Formula & Space group & System & measured & Theory & Remark & Result \\
\hline
Rb$_2$ZnGeSe$_4$ & I-42m, #121 & - & - & LDA & - & formation energy -0.82 eV per atom \\
wolframite-type MgMoO$_4$ & - & -1.2% biaxial strain in the (001) plane & - & PET-OMat-S (machine-learned potential) & - & energy relative to the unstrained cell 2.278 meV/atom; mean in-plane stress, positive in tension -2.776 GPa \\
CaHfSi2O7 & C2 & - & - & r2SCAN & doubtful & hole mass (harmonic mean over directions) 2.543 m_e \\
CaTiV$_2$O$_8$ & I-4m2, #119 & - & - & r2SCAN & without LO-TO splitting & highest zone-center phonon frequency 938 cm⁻¹ \\
InGa3P2Bi2 & P-4m2 & - & - & r2SCAN & - & volume 27.0 Å³ per atom \\
Cd$_3$MgS$_3$Se & P3m1, #156 & - & - & LDA & - & calculated smallest direct gap 0.979 eV \\
ZnWO4 & P2/c & +2.4% uniaxial strain along [001] & unstrained ZnWO4 (P2/c): volume = 11.07 Å³/atom (293 K, diffraction) & SevenNet-0 (machine-learned potential) & - & volume 11.6 Å³ per atom \\
RhNiIn2 & P4/mmm & - & - & HSE06 & - & volume 15.9 Å³ per atom \\
CrSeTe & P3m1, #156 & - & - & MS2 & - & net magnetic moment 0.83 μB per atom \\
Au$_2$CuSn & Pm, #6 & - & - & HSEsol & - & calculated band gap 0.00 eV \\
TiSi$_2$C$_3$ & P3m1, #156 & +0.5% biaxial strain in the (10-10) plane & - & HSE06 & - & calculated band gap 1.89 eV \\
SrCu3O4 & Cmmm & -1.5% uniaxial strain along [010], other dimensions held & - & r2SCAN & - & mean distance to the nearest neighbour 2.001 Å; shortest distance from Sr to its first shell of neighbours 2.624 Å; longest distance from Sr to its first shell of neighbours 2.624 Å \\
Hf$_2$Mo$_2$SSe$_5$Te$_2$ & Pm, #6 & - & - & r2SCAN+rVV10 & - & formation energy -0.87 eV per atom \\
Li$_3$Lu$_2$ScPt$_3$Ge$_3$ & Imm2, #44 & - & - & HSE06 & - & volume 16.1 Å³ per atom \\
CuCdGaS$_3$ & Cm, #8 & - & - & HSE06 & - & formation energy -0.73 eV per atom \\
ScZrRhCu & F-43m, #216 & at 6 GPa & - & r2SCAN & - & lowest optical phonon at the zone centre (negative if imaginary) 96.78 cm⁻¹ \\
LaHBrI & R3m, #160 & at 1.5 GPa & - & rVV10 & without LO-TO splitting & highest zone-center phonon frequency 977 cm⁻¹ \\
Ag$_2$LiAsTe$_2$Se$_2$ & C2, #5 & - & - & PET-OMAD-S (machine-learned potential) & - & formation energy -0.15 eV per atom \\
Pt2MgGa & P4/mmm & - & - & HSE06 & - & calculated band gap 0.00 eV \\
ZrNb2N & P4/nmm & - & - & PBEsol & - & lowest optical phonon at the zone centre (negative if imaginary) 83.93 cm⁻¹ \\
GaIn$_4$P$_2$As$_3$ & Imm2, #44 & +3% biaxial strain in the (001) plane, other dimensions held & - & r2SCAN & - & energy relative to the unstrained cell 19.46 meV/atom; mean in-plane stress, positive in tension 3.713 GPa \\
MgSn$_4$Se$_5$ & R-3m, #166 & +1% biaxial strain in the (0001) plane, other dimensions held & - & r2SCAN & - & calculated band gap 0.00 eV \\
C$_2$ClNO & P-1, #2 & at 1.5 GPa & - & PET-OMAD-S+D3(BJ) (machine-learned potential) & - & lowest optical phonon at the zone centre (negative if imaginary) 70.51 cm⁻¹ \\
TiAlH$_6$ & R-3, #148 & on the lattice of CrAlH6 & - & PBEsol & - & mean distance to the nearest neighbour 1.732 Å; mean distance from the Ti site to its 6 nearest neighbours 1.838 Å \\